Calculated properties

1. CsVCl3 (No. 194): HSE06 hybrid DFT theoretical bandgap energy 4.3 eV
2. LiBaLaWO6 (C2/c): HSE06 hybrid DFT theoretical bandgap energy 4.5 eV
3. K6Te5 (No. 157): DFT (PBE) theoretical bandgap energy 0.3 eV
4. IrSi3BAs4 (P1): HSE06 hybrid DFT theoretical bandgap energy 2.1 eV
5. La2Ti2Ge2O11 (No. 12): r2SCAN meta-GGA theoretical bandgap energy 3.2 eV
6. Ag2BaSiSe4 (I-42m): HSE06 hybrid DFT theoretical bandgap energy 1.2 eV [measured: band gap = 1.83 eV (tetragonal)]
7. MgSiF6 (R-3): r2SCAN+rVV10 theoretical bandgap energy 8.9 eV
8. PaOF3 (No. 155): HSE06 hybrid DFT theoretical bandgap energy 5.5 eV
9. Be2BrCl3 (No. 4): HSE06 hybrid DFT theoretical bandgap energy 7.2 eV
10. CsGeH3 (No. 11): HSE06 hybrid DFT theoretical bandgap energy 3.1 eV
11. K2GeSe3 (No. 2): G0W0 with spin-orbit coupling theoretical bandgap energy 3.5 eV
12. MgHfS2 (No. 194): r2SCAN meta-GGA theoretical bandgap energy 0.6 eV
13. FeO2 (No. 29): r2SCAN+U theoretical bandgap energy 0.0 eV
14. high-temperature monoclinic BiPO4: HSE06 hybrid DFT theoretical bandgap energy 5.4 eV [measured: optical gap = 4.2 eV (from a Tauc plot for an indirect gap, at an unstated temperature, by diffuse reflectance, on a powder)]
15. Co (P4132): r2SCAN meta-GGA theoretical bandgap energy 0.0 eV [measured: Co (P63/mmc): band gap = 0 eV (a metal, no gap)]
16. ErCoSn (No. 62): DFT (PBE) (remark: 4f levels left out) theoretical bandgap energy 0.0 eV